compound & symmetry & system & experiment & theory & remark & result \\
\hline
InGaPAs & R3m, No. 160 & - & - & DFT-PBEsol & - & atomic volume 24.0 Å3/atom \\
CuCd$_{4}$P$_{3}$ & P$\bar{6}$m2, No. 187 & under 1 GPa pressure & - & DFT-PBEsol & - & average DOS within approximately ±0.2 eV of the Fermi level 0.298 states/eV per atom \\
Al$_{2}$PBr & R3m, No. 160 & lattice fixed to that of Ga$_{2}$PBr & - & PBE+D3(BJ) & - & Voigt–Reuss–Hill shear modulus 11.13 GPa; modulus of elasticity (Hill average) 28.71 GPa; elastic stiffness coefficient c$_{11}$ 62.65 GPa; elastic stiffness coefficient c$_{12}$ 22.48 GPa; elastic stiffness coefficient c$_{13}$ 7.79 GPa \\
Ga$_{6}$TeSe$_{2}$S$_{3}$ & - & two-dimensional structure, uniaxial strain of +1.6% parallel to the shortest primitive vector & - & HSE06@PBE & - & computed band gap 2.54 eV \\
KCNS & Pbcm, No. 57 & - & - & DFT (r2SCAN) & doubtful & CBM effective mass 0.86 m₀ \\
cubic hafnium(IV) oxide & Fm$\bar{3}$m, No. 225 & - & volume = 11.15 Å³/atom (diffraction) & DFT (r2SCAN) & - & atomic volume 10.6 Å3/atom \\
La2MoAl8 & P4/mmm & - & - & MACE-MPA-0 (machine-learned potential) & - & Voigt–Reuss–Hill shear modulus 49.61 GPa; modulus of elasticity (Hill average) 119.1 GPa; elastic stiffness coefficient c$_{11}$ 129.1 GPa; elastic stiffness coefficient c$_{12}$ 22.91 GPa; elastic stiffness coefficient c$_{13}$ 44.03 GPa; elastic stiffness coefficient c$_{33}$ 117.7 GPa \\
10H-carborundum & P3m1, No. 156 & +3.6% isotropic strain within the (0001) plane & unstrained SiC (P3m1): volume = 10.34 Å³/atom (diffraction) & DFT-PBEsol & - & atomic volume 11.0 Å3/atom \\
InB$_{2}$N$_{2}$P & Imm2, No. 44 & - & - & PET-OMAD-S (machine-learned potential) & without LO-TO splitting & maximum zone-center phonon frequency (no LO-TO splitting) 1216 cm-1 \\
La$_{2}$S$_{2}$Te & I4/mmm, No. 139 & under 2 GPa pressure & - & DFT-PBEsol & - & atomic volume 27.7 Å3/atom \\
rock-salt sodium bromide & Fm$\bar{3}$m, No. 225 & - & a = 5.973 Å (299 K, X-ray diffraction), density = 3.2 g/cm³ (single crystal, 293 K) & DFT-PBEsol & - & lattice parameter a 5.931 Å; crystallographic density D$_{x}$ 3.276 g/cc; average nearest-neighbor distance ⟨d$_{NN}$⟩ 2.965 Å \\
RuNiCuAl & P4mm, No. 99 & ε_[001] = -2%, uniaxial & - & DFT-PBEsol & doubtful & stress along the uniaxial loading direction (positive for tension) -2.619 GPa \\
silicon(IV) oxide & C2, No. 5 & +1.5% isotropic strain within the (001) plane & - & DFT-PBE & - & distance from Si to its farthest first-shell neighbor 1.656 Å; out-of-plane strain normal to (001) -1.167 % \\
TiMoSeTe$_{3}$ & - & two-dimensional structure & - & DFT-PBE & - & computed band gap 0.00 eV \\
CdHgTe$_{2}$ & P3m1, No. 156 & ε_[1$\bar{1}$00] = -1.2%, uniaxial & - & Stillinger-Weber (force field) & - & total energy per atom referenced to zero strain 0.723 meV atom⁻¹; stress along the uniaxial loading direction (positive for tension) -0.576 GPa \\
Pt$_{2}$SeTe$_{3}$ & Pm, No. 6 & - & - & PET-MAD-S 1.6 (machine-learned potential) & - & atomic volume 25.5 Å3/atom \\
bismuth sulphide & - & two-dimensional structure, in-plane strain: -2%, biaxial & - & SCAN & - & electron affinity χ 4.30 eV \\
LiBi & P4/mmm, No. 123 & - & Debye temperature = 133 K (calorimetric, T^3 term of low-temperature heat capacity in 1 kOe) & SevenNet-0 (machine-learned potential) & - & elastic stiffness coefficient c$_{44}$ 8.00 GPa; Poisson's ratio from the Hill-averaged bulk and shear moduli 0.380; longitudinal wave velocity of the polycrystalline aggregate 2.458 km/s; shear sound speed (polycrystalline) 1.083 km/s; θ$_{D}$^el 126.3 K \\
Ti$_{2}$SeTe$_{3}$ & P2$_{1}$/m, No. 11 & - & - & rev-vdW-DF2 & - & atomic volume 25.8 Å3/atom \\
ZnSc$_{2}$S$_{2}$Se$_{2}$ & Cmm2, No. 35 & - & - & SevenNet-0+D3(BJ) (machine-learned potential) & - & bulk modulus K 38 GPa \\
PtSn$_{4}$ & Ccce, No. 68 & - & - & DFT-PBEsol & doubtful: it includes the strain energy of another functional's geometry & formation energy -0.31 eV per atom \\
YMoSe$_{3}$ & P3m1, No. 156 & - & - & DFT (r2SCAN) & - & average DOS within approximately ±0.2 eV of the Fermi level 0.449 states/eV per atom; spin polarisation near the Fermi level -27.05 %; maximum spin magnetic moment on a single atom 1.732 μ_B \\
Si$_{6}$Ge$_{3}$CSn$_{2}$ & Cm, No. 8 & - & - & GFN1-xTB (tight binding) & - & atomic volume 21.6 Å3/atom \\
In$_{3}$P$_{2}$As & Imm2, No. 44 & - & - & r²SCANh+D4 & - & computed band gap 1.21 eV \\
Al$_{4}$Hf$_{3}$C$_{6}$ & R$\bar{3}$m, No. 166 & +1.5% isotropic strain within the (0001) plane & - & DFT-PBEsol & - & out-of-plane strain normal to (0001) -0.638 % \\
LaCeCu$_{2}$Sn$_{2}$ & P$\bar{3}$m1, No. 164 & +1.5% isotropic strain within the (11$\bar{2}$0) plane & - & DFT-PBE & - & net magnetic moment μ 0.15 μB/atom \\
TiVC2 & R-3m & - & - & DFT (r2SCAN) & - & lattice parameter a 2.992 Å; lattice constant c 14.70 Å; crystallographic density D$_{x}$ 5.370 g/cc; average nearest-neighbor distance ⟨d$_{NN}$⟩ 2.105 Å \\
tetragonal calcium dichloride & - & under 3 GPa pressure & - & DFT (r2SCAN) & - & directionally averaged hole effective mass (harmonic mean) 1.943 m₀ \\
cubic barium zirconium oxide & Pm$\bar{3}$m, No. 221 & ε_[111] = +1.2%, uniaxial & - & GLLB-SC & - & CBM effective mass 0.58 m₀ \\
Rb$_{4}$HCl$_{3}$ & P4/mmm, No. 123 & -0.5% isotropic strain within the (100) plane & - & PBE0@PBE & - & computed smallest direct gap 5.317 eV \\
Ga3AlAs3P & Amm2 & - & - & DFT-PBEsol & - & CBM effective mass 0.07 m₀ \\
IrCo$_{2}$ & P$\bar{3}$m1, No. 164 & +1.6% isotropic strain within the (0001) plane & - & SevenNet-l3i5 (machine-learned potential) & - & atomic volume 12.6 Å3/atom \\